Simulation summary

formula & symmetry & system & theory & remark & atomic volume [Å³/atom] & measured \\
\hline
AuSb$_2$Sn$_2$ & Aea2 & +1% biaxial strain in the (001) plane & PBEsol & - & 25.6 & - \\
In$_2$S$_4$Zn & Aem2 & - & r2SCAN & - & 24.1 & In2S4Zn (R3m): volume = 22.90 Å³/atom (diffraction) \\
Mo$_8$N$_5$ & Cmmm & - & PBE & - & 11.6 & - \\
SiO2 & I41/amd & +3% biaxial strain in the (100) plane & BKS (force field) & - & 8.5 & unstrained SiO2 (P3221): volume = 13.03 Å³/atom (diffraction) \\
t-O$_2$Zr & - & - & rigid-ion Morse (force field) & doubtful & 11.0 & volume = 11.16 Å³/atom (diffraction) \\
GaLuO$_3$ & Imm2 & - & MACE-MPA-0+D3(BJ) (machine-learned potential) & - & 11.2 & - \\
α-Zr & P63/mmc & - & r2SCAN & - & 23.5 & volume = 23.28 Å³/atom (diffraction) \\
B2 AuZn & Pm$\bar{3}$m & - & BLYP & - & 17.5 & volume = 15.58 Å³/atom (diffraction) \\